MEAM (force field) run on CoPt3 in Pm-3m, -1% uniaxial strain along [001] finished: volume per atom = 14.3 Å^3/atom [experiment: unstrained CoPt3 (Pm-3m): volume 14.06 Å³/atom (diffraction)]
r2SCAN run on WMoZr in Imma finished: volume per atom = 18.4 Å^3/atom
PET-OMAD-S (machine-learned potential) run on In₂LiS₃I in Cm finished: volume per atom = 26.5 Å^3/atom
PBEsol run on CaIrO3-type iron sesquioxide, (001)-plane biaxial strain: -0.8% (remark: doubtful) finished: volume per atom = 8.5 Å^3/atom [experiment: unstrained Fe2O3 (R-3c): volume 10.06 Å³/atom (diffraction)]
r²SCAN+D3(BJ) run on NbSeSH in R3m, -4.5% [11-20] uniaxial strain finished: volume per atom = 15.4 Å^3/atom
HSE06 run on PdGa in Pm-3m finished: volume per atom = 14.7 Å^3/atom [experiment: PdGa (P213): volume 14.68 Å³/atom (295 K, diffraction)]
r²SCAN+D3(BJ) run on C₄H₁₀N₂O₂ in Pnma, (100)-plane biaxial strain: +0.8% finished: volume per atom = 9.4 Å^3/atom [experiment: unstrained C4H10N2O2 (Pnma): volume 10.03 Å³/atom (293 K, diffraction)]
PBEsol run on ReTa₄ in I4/m finished: volume per atom = 17.0 Å^3/atom
r2SCAN run on SnGa₄Zn₃Sr₂ in P-4m2 finished: volume per atom = 21.3 Å^3/atom
PBEsol run on Al₂Ni₅Cu in I4/mmm finished: volume per atom = 11.0 Å^3/atom
GFN1-xTB (tight binding) run on germanium carbide in P3m1, pressure: 20 GPa finished: volume per atom = 11.2 Å^3/atom
optB86b-vdW run on Au₂V in P6/mmm (remark: not the ground state; doubtful) finished: volume per atom = 16.2 Å^3/atom [experiment: Au2V (Cmcm): volume 15.93 Å³/atom (diffraction)]
r2SCAN run on MoCrP₂ in P-6m2, P-6m2 chemical order, 19% hetero-pairs finished: volume per atom = 13.3 Å^3/atom
LDA run on sodium hexafluoroscandate in Fm-3m finished: volume per atom = 13.6 Å^3/atom [experiment: Na3ScF6 (P21/c): volume 13.20 Å³/atom (diffraction)]
MACE-MPA-0+D3(BJ) (machine-learned potential) run on ScYLa₂O₆ in P2₁/c finished: volume per atom = 14.2 Å^3/atom
SevenNet-l3i5+D3(BJ) (machine-learned potential) run on PtTiSr₂O₆ in I4/m finished: volume per atom = 12.2 Å^3/atom